| crystal | space group | system | method | remark | result | measured |
|---|---|---|---|---|---|---|
| NbNO(100) | I4_1md, No. 109 | 5.9 Å thick film | PBEsol | - | CBM depth below vacuum 5.05 eV | - |
| FeNiB2 | Amm2 | neutral Fe-on-Ni antisite, 24-atom cell, from the pure elements | PBEsol | - | E_f -0.38 eV | - |
| tetragonal Mn2As | - | - | SevenNet-l3i5 (machine-learned potential) | - | enthalpy of formation -0.22 eV atom⁻¹ | - |
| Zn2STe(11-20) | R3m, No. 160 | 4.0 Å thick film | MACE-MPA-0 (machine-learned potential) | - | γ_surf 0.16 J m⁻² | - |
| HfTiSe4 | P-3m1 | neutral Se vacancy (next to 3 Ti), 24-atom cell | PBEsol | - | N(E) within ~0.4 eV of EF 0.475 states/eV per atom | - |
| NbSe2 | R-3m | sheet, 2 layers | LDA | - | E_vac − EF 5.27 eV | NbSe2 (P63/mmc): work function = 5.9 eV |
| Zr2SiGe | Pmn2_1, No. 31 | - | r2SCAN | - | N(E) within ~0.4 eV of EF 0.284 states/eV per atom | - |
| In5P3Sb2(11-20) | R3m, No. 160 | 4.3 Å thick film | PBE+D3(BJ) | doubtful: it includes the strain energy of another functional's geometry | γ_surf 0.51 J m⁻² | - |